Simulation summary

HSE06@PBE predicts that AlInO3 (R32) (+2.25% uniaxial strain along [0001]) has a theoretical band gap of 4.1 eV.
Experimentally, LiNbO3 (R3c) has a band gap of 4.0 eV (approximate). PBE0@PBE predicts that ilmenite-type LiNbO3 (R-3) has a theoretical band gap of 6.6 eV.
In the lab, unstrained In2S3 (β, I41/amd) shows a band gap of 2.1 eV (indirect). HSE06@PBE predicts that In2S3 (R-3m) (+2% uniaxial strain along [1-100], other dimensions held) has a theoretical band gap of 1.2 eV.
In the lab, unstrained CdF2 (Fm-3m) shows a band gap of 8.0 eV (approximate). DFT-r2SCAN gives cubic CdF2 (on the lattice of CaF2) a theoretical band gap of 3.7 eV.
HSE06@PBE predicts that Cs3F4Rb (Cmmm) has a theoretical band gap of 7.2 eV.
PBE+D3 predicts that GaIn3S2Se2 (P3m1) (+1.5% biaxial strain in the (0001) plane) has a theoretical band gap of 0.3 eV.
PBE0@PBE predicts that GeN2OSi (P21) (+2% biaxial strain in the (100) plane, other dimensions held) has a theoretical band gap of 5.5 eV.
SCAN predicts that AgCl6Cs2Ga (P-3m1) (+0.8% uniaxial strain along [0001]) has a theoretical band gap of 2.7 eV.
GFN1-xTB (tight binding) gives W2SSe3 (P3m1) (-0.5% uniaxial strain along [1-100]) a theoretical band gap of 1.4 eV.
DFT-PBE gives BrTa2 (C2/m) (on the lattice of Ta2Cl) a theoretical band gap of 0.0 eV.
optB88-vdW gives ZrTiS2Se2 (P3m1) (-4.5% biaxial strain in the (0001) plane) a theoretical band gap of 0.0 eV.
DFT-HSE06 gives a 2D sheet of InS a theoretical band gap of 2.9 eV.
HSE06@PBE gives Ge2MgO6Zn (R3) (-0.8% uniaxial strain along [0001]) a theoretical band gap of 4.8 eV.
DFT-PBEsol predicts that HgMg2STe3Zn (Pmm2) (+1% biaxial strain in the (001) plane, other dimensions held) has a theoretical band gap of 0.5 eV.
HSE06@PBE predicts that AsClGaLi (I212121) (+2% biaxial strain in the (010) plane) has a theoretical band gap of 1.9 eV.
mBJ gives LiAlTe2 (I-42d) a theoretical band gap of 3.1 eV.
DFT-PBE predicts that Al3N4Y (Pm) (on the lattice of InAl3N4) has a theoretical band gap of 2.4 eV.
DFT-r2SCAN predicts that IrPtSi2 (P21/m) (-1.2% biaxial strain in the (001) plane) has a theoretical band gap of 0.0 eV.
Experimentally, unstrained NaS2Yb (R-3m) has a band gap of 2.7 eV (optical absorption). HSEsol gives NaS2Yb (R-3m) (on the lattice of NaYbSe2) (remark: 4f levels left out) a theoretical band gap of 3.5 eV.
DFT (LDA) gives Cd6S3Se2Te (P4/mmm) a theoretical band gap of 0.0 eV.
DFT-r2SCAN predicts that a 2D sheet of NbO2 (-1.6% uniaxial strain along a shortest lattice vector) has a theoretical band gap of 0.0 eV.
In the lab, Si (Fd-3m) shows a band gap of 1.1 eV (bulk). WC gives Si a theoretical band gap of 0.5 eV.
When Ga2O3 (R-3c) is measured, the band gap is 5.1 eV (α, corundum). HSE06@PBE predicts that alpha-Ga2O3 has a theoretical band gap of 4.4 eV.
GW (G0W0@PBE) predicts that Al2GaSb3 (Imm2) has a theoretical band gap of 1.3 eV.
DFT-HSE06 predicts that normal spinel Mg2TiO4 (Fd-3m) (on the lattice of Fe2TiO4) has a theoretical band gap of 6.3 eV.
DFT-PBEsol gives Sc5NiN6 (P-3m1) a theoretical band gap of 0.0 eV.
PBE0@PBE predicts that S2SeZn3 (Imm2) (-3% biaxial strain in the (010) plane) has a theoretical band gap of 3.6 eV.
As measured, HfN (Fm-3m) at ambient pressure has a band gap of 0 eV (a metal, no gap). DFT-r2SCAN predicts that HfN (P63/mmc) (at 5 GPa, started as P63/mmc) has a theoretical band gap of 0.0 eV.
Experiment gives HfO2 (phase not stated) a band gap of 6.0 eV. GW (G0W0@PBE) predicts that t-HfO2 has a theoretical band gap of 6.4 eV.
Measurements on unstrained SrHfO3 (cubic perovskite, Pm-3m) find a band gap of 6.1 eV. GW (G0W0@PBEsol) gives cubic SrHfO3 (Pm-3m) (+1.6% uniaxial strain along [110]) a theoretical band gap of 5.4 eV.
HSE06@PBE gives O9Si3Y2 (P63/mcm) (on the lattice of La2Si3O9) a theoretical band gap of 6.1 eV.
As measured, F2Zn (P42/mnm) has a band gap of 7.0 eV. PBEsol0 gives tetragonal F2Zn a theoretical band gap of 6.6 eV.